Au4MnSe4 (I-42m, No. 121) by DFT (PBEsol) => magnetic moment 0.41 μB/atom
TaAlCo3Ni (R3m, No. 160) by SOGGA => magnetic moment 0.26 μB/atom
Zr2Mn6B (Fm-3m, No. 225), FM configuration by MVS => magnetic moment 1.66 μB/atom
HfVO4 (C2/m, No. 12) by optB88-vdW => magnetic moment 0.17 μB/atom
Sr2CuF6 (Cmce, No. 64), uniaxially strained by -0.5% along [100] by DFT (PBEsol) => magnetic moment 0.11 μB/atom
FeCo4Pt8 (C2/m, No. 12), at 8 GPa by DFT (PBEsol) => magnetic moment 0.98 μB/atom
RbNaIrF6 (P312, No. 149) by r2SCAN meta-GGA => magnetic moment 0.11 μB/atom
TaNb2Cr2N5 (Imm2, No. 44), at 5 GPa by HSE06 hybrid DFT => magnetic moment 0.48 μB/atom
Co4PdNi (P-6m2, No. 187) by HSE06 hybrid DFT => magnetic moment 1.61 μB/atom
NbMn2Fe (P4/mmm, No. 123), keeping the NbRu2Fe lattice by MS1 => magnetic moment 1.81 μB/atom
Ti4CoHg (P4/mmm, No. 123) by DFT-LDA => magnetic moment 0.00 μB/atom
L12 FePd3 (Pm-3m), at 7.5 GPa by HSEsol => magnetic moment 1.14 μB/atom [lab value: FePd3 (Pm-3m) at ambient pressure: saturation moment per atom = 1.09 μB (experimental moment per formula unit)]